CsIF6 in R-3 by PET-MAD-S 1.6 (machine-learned potential) -> volume 19 Å3/atom
Rb<sub>2</sub>AgHoF<sub>6</sub> in P4/mmm, No. 123 by r²SCAN (remark: doubtful: it includes the strain energy of another functional's geometry) -> ΔH<sub>f</sub> -3.2 eV/atom
Mg2Be3SSe4 in R3m by r²SCAN -> ΔH<sub>f</sub> -1.1 eV/atom
Ti<sub>3</sub>Pd<sub>3</sub>Ge<sub>2</sub>Si in Imm2, No. 44 by PBEsol -> computed bandgap energy 0.7 eV
Ru in Fm-3m, -1% biaxial strain in the (111) plane by rSCAN -> density of states within about 0.2 eV of the Fermi energy 1.023 states/eV per atom, Fermi velocity averaged over the Fermi surface 7.183 10⁵ m/s, energy relative to the unstrained structure 6.361 meV/atom, mean in-plane stress σ<sub>∥</sub> (positive = tensile) -7.706 GPa
CdSnSeTe, nanosheet, biaxial strain ε<sub>∥</sub> = +1% by LDA -> lowest zone-centre optic mode frequency (negative when imaginary) 14.31 1/cm
CaHgPH in P6<sub>3</sub>mc, No. 186 by SevenNet-l3i5 (machine-learned potential) -> lowest zone-centre optic mode frequency (negative when imaginary) 46.20 1/cm
CaCe2O4 in Fd-3m by MACE-MPA-0+D3(BJ) (machine-learned potential) -> compression modulus 97 GPa
Ti<sub>2</sub>PtNiCu<sub>2</sub>Al<sub>2</sub> in P-4m2, No. 115 by r²SCAN -> density of states within about 0.2 eV of the Fermi energy 0.435 states/eV per atom, polycrystalline shear modulus in the Voigt-Reuss-Hill approximation 59.13 GPa, VRH Young's modulus 159.2 GPa, elastic stiffness coefficient c<sub>11</sub> 279.5 GPa, elastic stiffness coefficient c<sub>12</sub> 75.83 GPa, elastic stiffness coefficient c<sub>13</sub> 157.6 GPa
NaAlSTe in I2<sub>1</sub>2<sub>1</sub>2<sub>1</sub>, No. 24 by vdW-DF3-opt2 -> computed bandgap energy 2.6 eV
Ru7Al2 in P-3m1 by optB88-vdW+SOC -> total magnetic moment per atom 0.2 μB/atom
CdZn2Se3 in P3m1 by Stillinger-Weber (force field) -> polycrystalline shear modulus in the Voigt-Reuss-Hill approximation 29.71 GPa, VRH Young's modulus 76.87 GPa, elastic stiffness coefficient c<sub>11</sub> 114.4 GPa, elastic stiffness coefficient c<sub>12</sub> 45.20 GPa, elastic stiffness coefficient c<sub>13</sub> 36.55 GPa, elastic stiffness coefficient c<sub>33</sub> 96.54 GPa
CsCa<sub>2</sub>BiO<sub>5</sub> in Immm, No. 71 by TASK -> electron band mass 0.74 m₀
Sc2Te3 in Fddd, +1.5% biaxial strain in the (100) plane by MACE-MPA-0 (machine-learned potential) -> volume 31 Å3/atom; vs experiment: unstrained Sc2Te3 (Fddd): volume = 29.41 Å³/atom (298 K, diffraction)
VTe<sub>2</sub> in R3m, No. 160, under 0.5 GPa pressure by optPBE-vdW -> density of states within about 0.2 eV of the Fermi energy 0.376 states/eV per atom, Fermi velocity averaged over the Fermi surface 1.938 10⁵ m/s, degree of spin polarisation around E<sub>F</sub> -47.52 %, maximum site-projected spin moment 0.983 μB
Ba<sub>3</sub>CaTe<sub>2</sub>Se<sub>2</sub> in Imm2, No. 44 by PBEsol -> volume 36 Å3/atom
Gd<sub>2</sub>Cr<sub>15</sub>Fe<sub>2</sub> in R-3m, No. 166 by PBE+U -> volume 14 Å3/atom
BaFeO2H in P4/mmm, spins 120° spiral by PBEsol (remark: doubtful) -> total energy with respect to the ferromagnetically initialised state -75.65 meV per Fe atom
Ti2Co3Al in Cmmm by r²SCAN -> density of states within about 0.2 eV of the Fermi energy 0.325 states/eV per atom, degree of spin polarisation around E<sub>F</sub> 92.56 %, maximum site-projected spin moment 1.148 μB
beta-Cr<sub>2</sub>N in P-31m, No. 162, under 12 GPa pressure by r²SCAN -> computed bandgap energy 0.0 eV; vs experiment: Cr2N (P-31m) at ambient pressure: band gap = 0 eV (metallic, no gap)
Mo2N in I41/amd by PBEsol -> volume 12 Å3/atom; vs experiment: volume = 11.76 Å³/atom (diffraction)
CsSiS<sub>3</sub> in P-1, No. 2 by LDA (remark: doubtful: it includes the strain energy of another functional's geometry) -> ΔH<sub>f</sub> -1.1 eV/atom
MgAg<sub>2</sub>SnSe<sub>4</sub> in I-42m, No. 121 by HSE06 -> volume 28 Å3/atom
MgHg<sub>2</sub>Se<sub>3</sub> in Cc, No. 9 by revTPSS -> electron band mass 0.05 m₀
CrCo2Ge in P4/mmm, -0.8% biaxial strain in the (110) plane by r²SCAN -> density of states within about 0.2 eV of the Fermi energy 0.413 states/eV per atom, Fermi velocity averaged over the Fermi surface 3.015 10⁵ m/s, degree of spin polarisation around E<sub>F</sub> 85.74 %, maximum site-projected spin moment 2.306 μB, energy relative to the unstrained structure 1.401 meV/atom, mean in-plane stress σ<sub>∥</sub> (positive = tensile) -2.256 GPa
Mo3Co3Ni2 in Pmm2 by r²SCAN (remark: doubtful) -> polycrystalline shear modulus in the Voigt-Reuss-Hill approximation 88.05 GPa, VRH Young's modulus 234.7 GPa, Poisson's ratio (Hill) 0.333, polycrystalline longitudinal sound velocity 6.057 km s⁻¹, transverse sound velocity v<sub>t</sub> of the polycrystalline aggregate 3.034 km s⁻¹, θ<sub>D</sub> from the mean sound velocity 435.1 K
MnGeTe<sub>4</sub> in C2/m, No. 12 by rVV10 (remark: without LO-TO splitting) -> top zone-centre optical mode 212 1/cm
WPt4Ni3 in I4/mmm by PBEsol -> lowest zone-centre optic mode frequency (negative when imaginary) 83.23 1/cm
Rb<sub>5</sub>AgAs<sub>2</sub> in R-3m, No. 166 by PBEsol+D3(BJ) -> volume 33 Å3/atom
MgY<sub>2</sub>SiN<sub>4</sub> in I-42m, No. 121 by PBEsol -> compression modulus 123 GPa
BaZn<sub>2</sub>As<sub>2</sub> in P-3m1, No. 164 by PBEsol -> computed minimum direct band gap 0.252 eV
Mg4Pd2GaAl in P-6m2 by PBEsol -> density of states within about 0.2 eV of the Fermi energy 0.323 states/eV per atom